DFT results

* tetragonal Cd4SrY (I-4m2, tetragonal): HSE06 hybrid DFT (remark: without LO-TO splitting) highest zone-center phonon frequency 168 cm-1
* MgHgI2 (P63/mmc): GGA-PBEsol (remark: without LO-TO splitting) highest zone-center phonon frequency 295 cm-1
* rhombohedral As2CdHf (R-3m, rhombohedral), lattice fixed to that of MgHfAs2: SevenNet-l3i5 (machine-learned potential) (remark: without LO-TO splitting) highest zone-center phonon frequency 210 cm-1
* tetragonal TaW7 (P4/mmm, tetragonal): GFN1-xTB (tight binding) (remark: without LO-TO splitting) highest zone-center phonon frequency 251 cm-1
* trigonal AgCu2Pd3 (P-3m1, trigonal), +3.6% [11-20]/[0001] shear strain: PET-OMat-S (machine-learned potential) (remark: without LO-TO splitting) highest zone-center phonon frequency 235 cm-1
* D022 Ni3V (I4/mmm, tetragonal), ε_[001] = +1.6%, uniaxial: DFT-LDA (remark: without LO-TO splitting) highest zone-center phonon frequency 291 cm-1
* orthorhombic MgPd5 (Cmmm, orthorhombic): PET-MAD-S 1.6 (machine-learned potential) (remark: without LO-TO splitting) highest zone-center phonon frequency 267 cm-1
* rhombohedral BeCd3SeTe3 (R3m, rhombohedral): r2SCAN meta-GGA (remark: without LO-TO splitting) highest zone-center phonon frequency 400 cm-1
* ScRhNiLi (F-43m): HSE06 hybrid DFT (remark: without LO-TO splitting) highest zone-center phonon frequency 411 cm-1
* tetragonal LiSbSr (P4/nmm, tetragonal): DFT-LDA (remark: without LO-TO splitting) highest zone-center phonon frequency 370 cm-1
* orthorhombic BaPb3Se4 (Cmmm, orthorhombic), lattice fixed to that of SrPb3Se4: PET-MAD-S 1.6 (machine-learned potential) (remark: without LO-TO splitting) highest zone-center phonon frequency 161 cm-1
* tetragonal AgFeSe2 (I-42d, tetragonal), lattice fixed to that of AgFeS2: r2SCAN meta-GGA (remark: without LO-TO splitting) highest zone-center phonon frequency 328 cm-1
* tetragonal AuSc2Zn (P4/mmm, tetragonal): GGA-PBEsol (remark: without LO-TO splitting) highest zone-center phonon frequency 233 cm-1
* trigonal CaHInSi (P3m1, trigonal), lattice fixed to that of CaInGeH: r2SCAN meta-GGA (remark: without LO-TO splitting) highest zone-center phonon frequency 1139 cm-1
* cubic Li7Zn (Fm-3m, cubic): GGA-PBEsol (remark: without LO-TO splitting) highest zone-center phonon frequency 399 cm-1
* Ba4SeTe3 (Cmmm): SevenNet-0 (machine-learned potential) (remark: without LO-TO splitting) highest zone-center phonon frequency 106 cm-1
* B2 nickel monoaluminide (Pm-3m, cubic), +4.5% [001]/[110] shear strain: EAM (force field) (remark: without LO-TO splitting) highest zone-center phonon frequency 352 cm-1
* rhombohedral Al5As4Ga3Sb4 (R3m, rhombohedral): r2SCAN meta-GGA (remark: without LO-TO splitting) highest zone-center phonon frequency 374 cm-1
* orthorhombic BeCd3Se2Te2 (Pmm2, orthorhombic): GGA-PBEsol (remark: without LO-TO splitting) highest zone-center phonon frequency 436 cm-1
* monoclinic BrClH2Na4O2 (Pm, monoclinic), -3% [010] uniaxial strain, lateral dimensions fixed: r2SCAN meta-GGA (remark: without LO-TO splitting) highest zone-center phonon frequency 3766 cm-1
* NbV3Pd8 (C2/m), on the lattice of Ta3NbPd8: GGA-PBEsol (remark: doubtful; without LO-TO splitting) highest zone-center phonon frequency 199 cm-1
* trigonal Bi2Hf3NbP2 (P3m1, trigonal): PET-OMAD-S (machine-learned potential) (remark: without LO-TO splitting) highest zone-center phonon frequency 406 cm-1
* L12 Co3Ti, -2.4% isotropic strain within the (110) plane: r2SCAN meta-GGA (remark: doubtful; without LO-TO splitting) highest zone-center phonon frequency 327 cm-1
* AlCdInO4 (R3m): MACE-MPA-0 (machine-learned potential) (remark: without LO-TO splitting) highest zone-center phonon frequency 635 cm-1
* monoclinic O7Sb2Zn2 (C2/m, monoclinic): GGA-PBEsol (remark: without LO-TO splitting) highest zone-center phonon frequency 893 cm-1
* CaAg2Ge2 (I4/mmm): PET-MAD-S 1.6 (machine-learned potential) (remark: without LO-TO splitting) highest zone-center phonon frequency 264 cm-1
* rhombohedral AlGa3InSb5 (R3m, rhombohedral), +1% isotropic strain within the (0001) plane: GAM (remark: without LO-TO splitting) highest zone-center phonon frequency 290 cm-1
* trigonal cadmium diphosphide (P-3m1, trigonal): DFT-LDA (remark: doubtful: it relaxed to a cell whose proportions differ from the given one's by over 8%; without LO-TO splitting) highest zone-center phonon frequency 518 cm-1; vs measured: CdP2 (P43212): highest zone-centre phonon = 465.7 cm⁻¹ (single crystal, infrared reflectance)
* wurtzite indium antimonide (P6_3mc, hexagonal), +3% [0001]/[1-100] shear strain: r2SCAN meta-GGA (remark: doubtful: differences from other cells or methods may come from unequal k-meshes, smearings or other settings; without LO-TO splitting) highest zone-center phonon frequency 176 cm-1; vs measured: unstrained InSb (zinc blende, F-43m): highest zone-centre phonon = 180 cm⁻¹ (Raman spectroscopy)
* TaAl (P-6m2): r2SCAN meta-GGA (remark: without LO-TO splitting) highest zone-center phonon frequency 336 cm-1
* CdO (Fm-3m): PET-OMAD-S (machine-learned potential) (remark: without LO-TO splitting) highest zone-center phonon frequency 263 cm-1; vs measured: highest zone-centre phonon = 262 cm⁻¹ (rocksalt, infrared measurements)
* cubic Hg3MgO4 (P-43m, cubic): HISS (remark: without LO-TO splitting) highest zone-center phonon frequency 513 cm-1